Simulation summary

IrS (space group P42/mmc) by r2SCAN+rVV10 => net spin moment 0.00 μ_B/atom
rhombohedral YCuTe₂ (space group R3m) by HSE06+D3 => calculated bandgap energy 0.71 eV [lab value: YCuTe2 (low-temperature trigonal, P-3m1): band gap 0.6 eV (ceramic)]